| Formula | Symmetry | experiment | Theory | Remark | Theoretical bandgap [eV] |
|---|---|---|---|---|---|
| Pd3Si2S6 | R-3m | - | HSE06 with spin-orbit coupling | - | 2.40 |
| IrTaO5 | P-1 | - | r²SCAN+rVV10 | - | 0.00 |
| NdMnAsTe | Pmmn | - | HSE06 | 4f levels left out | 0.56 |
| PtGa2SiS6 | P2_1/c | - | HSE06+D3 | - | 2.27 |
| LaYNi2Te5 | P2/m | - | r²SCAN+rVV10 | - | 0.14 |
| ScZrN | P6_3mc | - | r2SCAN | - | 0.00 |
| V2B2O5 | P-1 | - | r²SCAN+U | - | 2.66 |
| MgZn3O4 | Cm | MgZn3O4 (alloy, P63mc): band gap 3.83 eV (film, optical absorption) | r2SCAN | - | 1.82 |